Compound & Symmetry & Case & experiment & Method & Volume [Å³/atom] \\
\hline
HfSe2S & P21/m & - & - & r²SCAN+rVV10 & 22.3 \\
rhombohedral PtBTe$_3$ & R$\bar{3}$, no. 148 & - & - & r²SCAN+rVV10 & 24.1 \\
tetragonal LuMn$_2$Rh$_4$Sn & P4/mmm, no. 123 & - & - & DFT-r2SCAN & 15.8 \\
tetragonal UCo$_2$BeSi & P4/nmm, no. 129 & non-spin-polarized & - & DFT-r2SCAN & 13.1 \\
tetragonal Pd$_4$AuIn$_6$ & P4/mmm, no. 123 & - & - & DFT-PBE & 19.9 \\
quaternary Heusler MnCoNiSn & F$\bar{4}$3m, no. 216 & - & - & DFT-PBE & 13.8 \\
monoclinic Li$_2$ZnO$_2$ & Pm, no. 6 & - & - & DFT-r2SCAN & 11.5 \\
monoclinic CsLiPtSe$_3$ & P2$_1$/m, no. 11 & - & - & vdW-DF-cx & 25.4 \\
Zr2PbN & P63/mmc & - & - & DFT-r2SCAN & 17.9 \\
YNi2Ge & P63/mmc & - & - & DFT-r2SCAN & 16.2 \\
triclinic I$_7$Cl & P1, no. 1 & - & - & r²SCAN+D4 & 44.5 \\
YUB8 & Cmmm & - & - & DFT-r2SCAN & 10.1 \\
monoclinic SrHf(BO$_3$)$_2$ & P2$_1$/m, no. 11 & - & - & DFT-r2SCAN & 11.3 \\
Sc5Rh6Si6 & Im-3m & - & - & DFT-r2SCAN & 16.2 \\
chalcopyrite lithium indium telluride & - & - & - & DFT-r2SCAN & 33.4 \\
triclinic MnAlSb$_2$O$_6$ & P$\bar{1}$, no. 2 & - & - & r²SCAN+rVV10 & 14.3 \\
triclinic Ac$_6$PtI$_{10}$ & P$\bar{1}$, no. 2 & - & - & r²SCAN+rVV10 & 45.6 \\
monoclinic KYZrS$_4$ & P2$_1$/m, no. 11 & - & - & r²SCAN+rVV10 & 27.6 \\
ScTaPt2Sn2 & I-42d & - & - & r²SCAN+rVV10 & 20.5 \\
cubic CsInBr$_3$ & Fm$\bar{3}$m, no. 225 & - & - & r²SCAN+rVV10 & 37.0 \\
MnFeCoNi5 & Pmmm & - & - & DFT-r2SCAN & 11.0 \\
cubic Ta$_3$Ni$_6$Si$_2$ & Im$\bar{3}$m, no. 229 & - & - & DFT-r2SCAN & 12.4 \\
LiFeTcO4 & Imma & - & - & DFT-HSE06 & 10.5 \\
triclinic silver hexathiohypodiphosphate & P$\bar{1}$, no. 2 & - & Ag2PS3 (P212121): volume 20.21 Å³/atom (diffraction) & r²SCAN+D4 & 20.8 \\